Task: estimate the r2SCAN+D3(BJ) result for phenanthrene (C<sub>14</sub>H<sub>10</sub>) (at 3 GPa).
Answer: cell length a 7.802 Å, length of lattice vector b 5.608 Å, c 8.907 Å, ρ 1.526 g cm⁻³, ⟨d<sub>NN</sub>⟩ 1.133 Å and shortest center-to-vertex distance in the H coordination polyhedron 1.076 Å
In the lab, C14H10 (P21) shows a = 8.458, b = 6.164, c = 9.482 Å (synchrotron powder X-ray diffraction, on the paper's own axes).

Task: estimate the PBEsol result for Fe<sub>2</sub>Y<sub>3</sub>B<sub>2</sub>N<sub>3</sub> in I4/mmm, no. 139 (ferromagnetic).
Answer: cell length a 3.412 Å, c 20.28 Å, ρ 6.217 g cm⁻³ and ⟨d<sub>NN</sub>⟩ 1.976 Å

Q: What does PBEsol give for CuZr<sub>3</sub>N in Cmcm, no. 63?
A: The cell length a is 3.301 Å, the length of lattice vector b is 11.11 Å, the c is 8.790 Å, the ρ is 7.240 g cm⁻³ and the ⟨d<sub>NN</sub>⟩ is 2.341 Å.

Task: estimate the PBEsol result for CoCu in P3m1.
Answer: cell length a 2.475 Å, c 8.184 Å, ρ 9.370 g cm⁻³ and ⟨d<sub>NN</sub>⟩ 2.428 Å

Task: estimate the HSE06+D3 result for C2H4P4 in Cc (at 3 GPa).
Answer: cell length a 5.902 Å, length of lattice vector b 13.60 Å, c 6.942 Å, ρ 1.880 g cm⁻³, ⟨d<sub>NN</sub>⟩ 1.451 Å and shortest center-to-vertex distance in the P coordination polyhedron 1.413 Å

Task: estimate the r²SCAN result for AuTi<sub>4</sub>AsN<sub>2</sub> in P-6m2, no. 187.
Answer: cell length a 3.110 Å, c 12.55 Å, ρ 7.764 g cm⁻³ and ⟨d<sub>NN</sub>⟩ 2.257 Å

Task: estimate the rev-vdW-DF2 result for Ac<sub>2</sub>SiI<sub>2</sub> in P-3m1, no. 164 (+2% equibiaxial strain in (0001)).
Answer: cell length a 4.717 Å, c 10.81 Å, ρ 5.869 g cm⁻³, ⟨d<sub>NN</sub>⟩ 3.293 Å, shortest center-to-vertex distance in the Ac coordination polyhedron 3.207 Å and distance from actinium to the furthest atom in its first coordination sphere 3.421 Å

Task: estimate the r²SCAN result for Ag<sub>4</sub>ZnMgSi<sub>2</sub>S<sub>8</sub> in Amm2, no. 38.
Answer: cell length a 7.571 Å, length of lattice vector b 7.563 Å, c 11.83 Å, ρ 4.089 g cm⁻³ and ⟨d<sub>NN</sub>⟩ 2.272 Å

Q: What does r²SCAN give for PdNb<sub>5</sub> in Cmmm, no. 65?
A: The cell length a is 4.657 Å, the length of lattice vector b is 13.50 Å, the c is 3.317 Å, the ρ is 9.096 g cm⁻³ and the ⟨d<sub>NN</sub>⟩ is 2.785 Å.

Task: estimate the PBEsol result for icosahedral boron arsenide (B<sub>6</sub>As).
Answer: cell length a 6.131 Å, c 11.85 Å, ρ 3.610 g cm⁻³ and ⟨d<sub>NN</sub>⟩ 1.782 Å
As measured, it has a = 6.142, c = 11.892 Å (hexagonal) and a density of 3.58 g/cm³ (rhombohedral).

Q: What does r²SCAN give for Cs<sub>3</sub>SeO<sub>4</sub>F in I4/mcm, no. 140?
A: The cell length a is 8.118 Å, the c is 12.28 Å, the ρ is 4.601 g cm⁻³ and the ⟨d<sub>NN</sub>⟩ is 2.246 Å.

Q: What does PBEsol give for MgCu4Sn-type Ni<sub>4</sub>YMg?
A: The cell length a is 6.905 Å, the ρ is 7.020 g cm⁻³ and the ⟨d<sub>NN</sub>⟩ is 2.567 Å.
Experimentally, it has a = 7.023 Å (C15b, 298 K, phase in as-cast multiphase alloy, some Cu on Ni sites, XRD Rietveld refinement).

Q: What does HSE06 give for AgInGeS4 in I-4?
A: The cell length a is 5.937 Å, the c is 9.968 Å, the ρ is 4.004 g cm⁻³ and the ⟨d<sub>NN</sub>⟩ is 2.304 Å.

Task: estimate the HSE06 result for Al<sub>3</sub>GaP<sub>2</sub>Sb<sub>2</sub> in Cm, no. 8.
Answer: cell length a 13.69 Å, length of lattice vector b 4.105 Å, c 7.106 Å, ρ 3.851 g cm⁻³, ⟨d<sub>NN</sub>⟩ 2.447 Å and conventional unit cell angle β 99.99 degrees

Q: What does r²SCAN give for HfNi4Zn2Ge in P4/mmm?
A: The cell length a is 4.142 Å, the c is 5.951 Å, the ρ is 10.03 g cm⁻³ and the ⟨d<sub>NN</sub>⟩ is 2.514 Å.

Task: estimate the r²SCAN result for In<sub>2</sub>CdCu<sub>2</sub>Se<sub>5</sub> in Cm, no. 8 (-0.8% equibiaxial strain in (001)).
Answer: cell length a 21.48 Å, length of lattice vector b 4.129 Å, c 5.914 Å, ρ 5.683 g cm⁻³, ⟨d<sub>NN</sub>⟩ 2.471 Å and shortest center-to-vertex distance in the In coordination polyhedron 2.582 Å